{"formula": "AgCuAuI2Br2", "sg": "C2", "xc": "DFT-r2SCAN", "cell volume per atom [Å³/atom]": 31}
{"formula": "GdCr4C4", "sg": "I4/m", "xc": "DFT-r2SCAN", "remark": "doubtful", "cell volume per atom [Å³/atom]": 11}
{"formula": "ilmenite-type ZnSiO3", "case": "under uniaxial strain of +1.2% in the [0001] direction", "xc": "rigid-ion Morse (force field)", "cell volume per atom [Å³/atom]": 9, "expt.": "unstrained ZnSiO3 (C2/c): volume = 11.05 Å³/atom (diffraction)"}
{"formula": "RuCrAs2", "sg": "Pmc2_1", "xc": "DFT-r2SCAN", "remark": "doubtful", "cell volume per atom [Å³/atom]": 16}
{"formula": "Mg4Ge3Se5Te2", "sg": "R3m", "xc": "DFT-HSE06", "cell volume per atom [Å³/atom]": 23}
{"formula": "Ni3Cu5", "sg": "P4mm", "case": "under uniaxial strain of +1% in the [110] direction", "xc": "EAM (force field)", "cell volume per atom [Å³/atom]": 12}
{"formula": "Nb2Cu", "sg": "P63/mmc", "xc": "optPBE-vdW", "cell volume per atom [Å³/atom]": 16}
{"formula": "VFe4AlSi2", "sg": "R3m", "case": "under uniaxial strain of -2.4% in the [0001] direction", "xc": "DFT-r2SCAN", "cell volume per atom [Å³/atom]": 11}
{"formula": "Ti2Fe", "sg": "I4/mmm", "case": "(110) biaxial strain, ε = +1.5%", "xc": "EAM (force field)", "remark": "doubtful: it relaxed to a cell whose proportions differ from the given one's by over 8%", "cell volume per atom [Å³/atom]": 15}
{"formula": "KGaSe2", "sg": "I-42d", "xc": "vdW-DF3-opt1", "cell volume per atom [Å³/atom]": 28}
{"formula": "Pb3O4", "sg": "Pbam", "case": "under uniaxial strain of -0.5% in the [100] direction", "xc": "DFT-HSE06", "cell volume per atom [Å³/atom]": 17, "expt.": "unstrained Pb3O4 (P42/mbc): volume = 18.20 Å³/atom (293 K, diffraction)"}
{"formula": "Ga2In4As3Sb3", "sg": "P3m1", "xc": "DFT-r2SCAN", "cell volume per atom [Å³/atom]": 30}
{"formula": "Zr2VCo2Cu", "sg": "C2/m", "xc": "DFT-r2SCAN", "cell volume per atom [Å³/atom]": 14}
{"formula": "Cr4C3O", "sg": "Cmmm", "xc": "DFT-r2SCAN", "cell volume per atom [Å³/atom]": 9}
{"formula": "cristobalite-type GeO2", "sg": "P4_12_12", "case": "under uniaxial strain of -1.6% in the [110] direction", "xc": "MACE-MPA-0 (machine-learned potential)", "cell volume per atom [Å³/atom]": 16, "expt.": "unstrained GeO2 (P42/mnm): volume = 9.20 Å³/atom (diffraction)"}
{"formula": "B5N3As2", "sg": "Cm", "xc": "GFN1-xTB (tight binding)", "cell volume per atom [Å³/atom]": 9}